AuSnSb [P63/mmc] | r²SCAN | share of sunlight that a flat surface absorbs: 19 % | plasmonic quality −ε1/ε2 at 633 nm: 1.16 | reflectance at 633 nm: 80 % | transmittance of daylight through a film 10 nm thick: 14 % | contrast of the reflectance between polarisations at 633 nm: 6 points | mean ε2 of the transitions between bands from 800 to 2500 nm: 92.4
cubic KBaScH₆ [#216] | r2SCAN+rVV10 | formation energy: -0.4 eV per atom
PbTiO3 [P4mm] | LDA | least principal strain coefficient in a field along the polar axis: -14.4 pC/N | largest coupling of a shear thickness vibration: 31.3 % | largest transverse coefficient e31,f of a clamped film: 3.65 C/m² | largest harvesting figure e31,f²/ε: 18.3 GPa
elpasolite Cs₂LiLuCl₆ | HSE06 | volume: 29 Å³ per atom
hexagonal ThBeB [#187] | r²SCAN | formation energy: -0.2 eV per atom
SrCaAuSb [F-43m] | r²SCAN | net magnetic moment: 0.0 μB per atom
hexagonal HfNiSiH [#187] | PBEsol | volume: 11 Å³ per atom
tetragonal SiS₂ [#122] | a calculation of masses (PBEsol's bands fitted to HSE06's, without spin-orbit coupling) | assured density-of-states mass of the electrons in HSE06: 0.48 mₑ
tetragonal RbKF₆ [#97] | r2SCAN+rVV10 | change of the mean refractive index with pressure: 20.39 10⁻³ per GPa | largest acousto-optic figure of merit for longitudinal sound: 43.55 10⁻¹⁵ s³/kg | largest Brillouin figure n⁷p²/ρv: 958.1 10⁻⁹ m² s/kg
TlHCO2 [Cmcm] | r²SCAN | volume: 15 Å³ per atom
orthorhombic PrRh₂IrB₂ [#66] | r2SCAN+rVV10 | volume: 14 Å³ per atom
Li3PdH3 [P63/m] | r²SCAN | density: 2.53 g/cm³ | energy above competing phases: 70 meV/atom | cohesive energy: 2.66 eV/atom
trigonal CaCu₂S₂ [#164] | r²SCAN | electronic permittivity by r2SCAN: 7.39
tetragonal CdAl₂Te₄ [#121] | r2SCAN+rVV10 | formation energy: -0.5 eV per atom
orthorhombic Ca₂GeSi [#38] | r²SCAN | volume: 24 Å³ per atom
hexagonal ScP [#187] | r²SCAN | formation energy: -1.3 eV per atom [experiment: ScP (Fm-3m): formation enthalpy = -343 kJ/mol (298 K, Knudsen effusion at 1767-2209 K)]